Computed values

Pt2S3Te (P3m1) (+3% biaxial strain in the (0001) plane, other dimensions held) was studied in SCAN (remark: doubtful: the gap is so narrow that the bands may be crossed or inverted), where its calculated smallest direct gap equals 0.647 eV.
RaAuSeF (P4/nmm) (-0.5% biaxial strain in the (110) plane) was studied in DFT-HSE06, where its calculated smallest direct gap equals 1.074 eV, its energy relative to the unstrained cell equals 0.195 meV/atom and its mean in-plane stress, positive in tension equals -0.264 GPa.
ordered Ga0.2Al0.8N (I4/m) (+0.5% uniaxial strain along [001]) was studied in DFT-r2SCAN, where its calculated smallest direct gap equals 4.504 eV.
Within DFT-HSE06, Cs2K2OIBr (I4mm) is found to have a calculated smallest direct gap of 2.554 eV and a hole mass (harmonic mean over directions) of 2.140 m_e.
Within GW (G0W0@HSE06), MgZn5Se6 (P3m1) is found to have a calculated smallest direct gap of 3.077 eV.
NaGaIn2F6 (R-3m) was studied in DFT-HSE06, where its calculated smallest direct gap equals 4.186 eV and its hole mass (harmonic mean over directions) equals 1.816 m_e.
Within DFT-r2SCAN, SrSc2ZrO6 (P-3m1) is found to have a calculated smallest direct gap of 3.740 eV.
Within LAK, LiNbTe2 (P63/mmc) is found to have a calculated smallest direct gap of 0.951 eV.
Within B1WC, yavapaiite-type BaGeP2O8 is found to have a calculated smallest direct gap of 6.415 eV.
Within DD-RSH-CAM, B3NP2 (Imm2) (+3.6% uniaxial strain along [001], other dimensions held) is found to have a calculated smallest direct gap of 2.070 eV.
Within HISS, PbMgSnSe3 (Imm2) is found to have a calculated smallest direct gap of 1.382 eV and a hole mass (harmonic mean over directions) of 0.275 m_e.
Within evGW@r2SCAN, ScGaAlN3 (Imm2) is found to have a calculated smallest direct gap of 4.010 eV.
Cd2SnO4 (Pbam) (+1.2% biaxial strain in the (100) plane) was studied in DD-r2SCANH, where its calculated smallest direct gap equals 2.800 eV.
InGa5As6 (P31m) (+3% uniaxial strain along [11-20]) was studied in r2SCAN+rVV10, where its calculated smallest direct gap equals 0.392 eV.
HfZrSnSe6 (P312) (-1.5% biaxial strain in the (0001) plane) was studied in HSE06+D3(BJ), where its calculated smallest direct gap equals 0.692 eV, its mean in-plane stress, positive in tension equals -2.267 GPa and its energy relative to the unstrained cell equals 5.339 meV/atom.
Within HISS, LiIBr2 (P63/mmc) is found to have a calculated smallest direct gap of 2.311 eV, a hole mass (harmonic mean over directions) of 1.089 m_e, an elastic constant C11 of 20.92 GPa, an elastic constant C12 of 8.24 GPa, an elastic constant C13 of 11.45 GPa and an elastic constant C33 of 94.06 GPa.
Within optB88-vdW, Ga2Al4AsSb5 (P3m1) (remark: doubtful: the gap is so narrow that the bands may be crossed or inverted) is found to have a calculated smallest direct gap of 0.099 eV.
Within PBEsol0, AlSiP (R3m) (+1.5% biaxial strain in the (11-20) plane) is found to have a calculated smallest direct gap of 3.209 eV.
Within DD-r2SCANH, ordered Hf0.75Ti0.25RhP (P-43m) (on the lattice of Hf3TiRh4As4) is found to have a calculated smallest direct gap of 1.429 eV.
Fr2PdH6 (Fm-3m) (at 3 GPa) was studied in optB86b-vdW, where its calculated smallest direct gap equals 3.029 eV.
Within HSE06+D3, ZrS3 (P21/m) is found to have a calculated smallest direct gap of 2.038 eV. In the lab, it shows a smallest direct gap of 2.57 eV (ZrSe3 type, single crystal, E perpendicular to b, optical absorption).
Ca2AgCuS4 (C2/m) was studied in r2SCAN-L (remark: doubtful: the gap is so narrow that the bands may be crossed or inverted), where its calculated smallest direct gap equals 0.517 eV.
3R-CuAlO2 (+0.5% biaxial strain in the (10-10) plane) was studied in DFT-HSE06, where its calculated smallest direct gap equals 4.011 eV.
Within HSE06+D3(BJ), Mo3S3Se2Te (Cm) (-1.5% biaxial strain in the (001) plane) is found to have a calculated smallest direct gap of 1.731 eV, an energy relative to the unstrained cell of 7.014 meV/atom and a mean in-plane stress, positive in tension of -4.177 GPa.
Within HSE12, ordered Ge0.125Si0.875 (P-4m2) is found to have a calculated smallest direct gap of 1.445 eV.
orthorhombic LaGaO3 (Pnma) (+0.75% biaxial strain in the (001) plane) was studied in optB86b-vdW, where its calculated smallest direct gap equals 3.767 eV. Experimentally, unstrained LaGaO3 (Pnma) has a band gap of 4.4 eV.
Within ωB97X, SrOBr (C2/m) (on the lattice of CaOBr) is found to have a calculated smallest direct gap of 10.07 eV.
Ba3SrTaNbO9 (P3m1) was studied in HSEsol, where its calculated smallest direct gap equals 4.713 eV.
ZnSnSb2 (I-42d) (+1.5% biaxial strain in the (110) plane, other dimensions held) was studied in HISS, where its calculated smallest direct gap equals 0.649 eV, its energy relative to the unstrained cell equals 5.348 meV/atom and its mean in-plane stress, positive in tension equals 1.788 GPa. Measurements on unstrained ZnSnSb2 (chalcopyrite, I-42d) find a band gap of 0.4 eV (298 K).
Within evGW@r2SCAN, CaSbO2Cl (P21/m) (-2% biaxial strain in the (001) plane) is found to have a calculated smallest direct gap of 6.101 eV.
Within DFT-PBEsol, lithium niobate-type MgTiO3 (+2% uniaxial strain along [11-20]) is found to have a calculated smallest direct gap of 3.605 eV. As measured, unstrained MgTiO3 (R-3) has a band gap of 3.7 eV (298 K).
Cs2AuCl (Cmcm) (+2.4% biaxial strain in the (001) plane, other dimensions held) was studied in DD-r2SCANH, where its calculated smallest direct gap equals 1.792 eV.